LiSr2US5 [Cmc21] | HSE06 | calculated smallest direct band-gap energy E_g,dir: 2.12 eV
Rh2Zr2O7 [Fd-3m] | HSE06 | calculated smallest direct band-gap energy E_g,dir: 3.25 eV | calculated band gap in the presence of spin-orbit coupling: 2.88 eV
CuPtF6 [Cc] | r²SCAN+U | calculated smallest direct band-gap energy E_g,dir: 1.90 eV | calculated band gap in the presence of spin-orbit coupling: 1.67 eV
Ga2Al2As2O9 [Pbam] | HSE06 | calculated smallest direct band-gap energy E_g,dir: 5.10 eV | calculated band gap in the presence of spin-orbit coupling: 4.99 eV
RbNb(AsO4)2 [C2/m] | HSE06 | calculated smallest direct band-gap energy E_g,dir: 4.14 eV | calculated band gap in the presence of spin-orbit coupling: 4.12 eV
C32H40N2O4 [P1] | HSE06 | calculated smallest direct band-gap energy E_g,dir: 3.85 eV | calculated band gap in the presence of spin-orbit coupling: 3.85 eV
Sr3B6O11F2 [P21] | HSE06 | calculated smallest direct band-gap energy E_g,dir: 7.24 eV | calculated band gap in the presence of spin-orbit coupling: 7.24 eV
Li3LuI6 [C2] | HSE06 | calculated smallest direct band-gap energy E_g,dir: 4.40 eV | calculated band gap in the presence of spin-orbit coupling: 3.95 eV | calculated SOC-corrected minimum direct gap: 4.24 eV
CuPaSe3 [Cmcm] | HSE06 | calculated smallest direct band-gap energy E_g,dir: 0.70 eV | calculated band gap in the presence of spin-orbit coupling: 0.36 eV | calculated SOC-corrected minimum direct gap: 0.49 eV
RbYCuBr6 [P1] | HSE06 | calculated smallest direct band-gap energy E_g,dir: 2.25 eV
Na5NpO6 [C2/m] | HSE06 | calculated smallest direct band-gap energy E_g,dir: 3.26 eV | calculated band gap in the presence of spin-orbit coupling: 2.95 eV | calculated SOC-corrected minimum direct gap: 2.95 eV
Na3FeO3 [P21/c] | HSE06 | calculated smallest direct band-gap energy E_g,dir: 3.85 eV
Ce3MnAlS7 [P63] | HSE06 | calculated smallest direct band-gap energy E_g,dir: 3.11 eV
tetragonal tungstic oxide [P4/nmm] | GW (G₀W₀@r²SCAN) | calculated smallest direct band-gap energy E_g,dir: 1.72 eV | quasi-particle pole strength at the valence band top: 0.72 | quasiparticle residue at the bottom of the conduction band: 0.79 | calculated band gap in the presence of spin-orbit coupling: 1.67 eV | calculated SOC-corrected minimum direct gap: 1.67 eV; vs experimental value: WO3 (P21/c): smallest direct gap 3.5 eV (direct optical gap, photoelectrochemical), band gap 2.7 eV
pyrite-type MgSe2 | GW (G₀W₀@r²SCAN) | calculated smallest direct band-gap energy E_g,dir: 3.45 eV | quasi-particle pole strength at the valence band top: 0.78 | quasiparticle residue at the bottom of the conduction band: 0.78 | calculated band gap in the presence of spin-orbit coupling: 3.23 eV | calculated SOC-corrected minimum direct gap: 3.43 eV
Na2LiCdBr5 [Cmc21] | HSE06 | calculated smallest direct band-gap energy E_g,dir: 4.27 eV | calculated band gap in the presence of spin-orbit coupling: 4.05 eV
Ce10S19 [P42/n] | HSE06 | calculated smallest direct band-gap energy E_g,dir: 1.21 eV
Ho5ErN6 [C2/m] | HSE06 (remark: 4f levels left out) | calculated smallest direct band-gap energy E_g,dir: 1.38 eV
C26H22Cu3N8O10 [P-1] | r²SCAN+rVV10 | calculated smallest direct band-gap energy E_g,dir: 1.27 eV
Fr2NaAlF6 [R-3m] | HSE06 | calculated smallest direct band-gap energy E_g,dir: 8.49 eV | calculated band gap in the presence of spin-orbit coupling: 7.89 eV | calculated SOC-corrected minimum direct gap: 7.89 eV
In5Br3Cl2 [C2/m] | r²SCAN+rVV10 | calculated smallest direct band-gap energy E_g,dir: 1.20 eV
BaSr2CdBr8 [P2/m] | r²SCAN+rVV10 | calculated smallest direct band-gap energy E_g,dir: 3.71 eV
C2H6N6 [P21/c] | HSE06 | calculated smallest direct band-gap energy E_g,dir: 5.29 eV | calculated band gap in the presence of spin-orbit coupling: 5.27 eV
Hg2MnF8 [C2/m] | HSE06 | calculated smallest direct band-gap energy E_g,dir: 3.71 eV | calculated band gap in the presence of spin-orbit coupling: 3.53 eV
CsCr(AsO4)2 [C2/m] | HSE06 | calculated smallest direct band-gap energy E_g,dir: 1.33 eV
C6H9N5Pd [P-1] | HSE06 | calculated smallest direct band-gap energy E_g,dir: 4.66 eV | calculated band gap in the presence of spin-orbit coupling: 4.62 eV
LiTa3O8 [P21/c] | HSE06 | calculated smallest direct band-gap energy E_g,dir: 5.32 eV | calculated band gap in the presence of spin-orbit coupling: 5.21 eV | calculated SOC-corrected minimum direct gap: 5.29 eV
KAsIF3 [P-1] | HSE06 | calculated smallest direct band-gap energy E_g,dir: 4.60 eV | calculated band gap in the presence of spin-orbit coupling: 4.32 eV | calculated SOC-corrected minimum direct gap: 4.34 eV
BaAgScF6 [P-31c] | HSE06 | calculated smallest direct band-gap energy E_g,dir: 5.23 eV | calculated band gap in the presence of spin-orbit coupling: 5.14 eV
half-Heusler TaIrGe | HSE06 | calculated smallest direct band-gap energy E_g,dir: 2.48 eV | calculated band gap in the presence of spin-orbit coupling: 1.58 eV | calculated SOC-corrected minimum direct gap: 2.53 eV; vs experimental value: band gap 1.64 eV (cubic half-Heusler (LiAlSi-type), ceramic, 300 K, UV-vis diffuse reflectance)
C22H18CoN2O10 [P-1] | HSE06 | calculated smallest direct band-gap energy E_g,dir: 3.06 eV
Cs2NbBr4F2 [C2/m] | r²SCAN+rVV10 | calculated smallest direct band-gap energy E_g,dir: 1.36 eV